* HfSn3O8 in Pm: DFT (PBEsol) static relative permittivity 10.2
* rhombohedral barium titanate: r2SCAN meta-GGA (remark: doubtful: two programs disagree under PBEsol) static relative permittivity 37.8 [measured: static permittivity 500 (trigonal, 173 to 203 K, approximate, below 1e8 Hz)]
* Bi1 I1 Mg1 S2 in C2/m: DFT (PBEsol) (remark: doubtful: differences from other cells or methods may come from unequal k-meshes, smearings or other settings) static relative permittivity 27.0
* cubic CaSiO3 perovskite in Pm-3m, +1% uniaxial strain along [001]: DFT-LDA static relative permittivity 21.1 [measured: unstrained CaSiO3 (wollastonite, P-1): static permittivity 6.6 (ceramic, at 1 MHz)]
* As1 Ca2 Mg1 Sb1 in Cmc2$_{1}$, at a pressure of 6 GPa: r2SCAN meta-GGA (remark: doubtful) static relative permittivity 13.9
* Ag3 As2 K3 in R$\bar{3}$m: DFT (PBEsol) (remark: doubtful) static relative permittivity 14.0
* alpha-PbO2-type germanium dioxide in Pbcn, under biaxial strain of -0.75% in the (001) plane: r2SCAN meta-GGA static relative permittivity 12.6 [measured: unstrained GeO2 (P42/mnm): static permittivity 14.5 (single crystal, in the basal plane, infrared reflectance)]
* Cd1 Mg1 O3 Zn1 in R3m: DFT (PBEsol) (remark: doubtful) static relative permittivity 9.8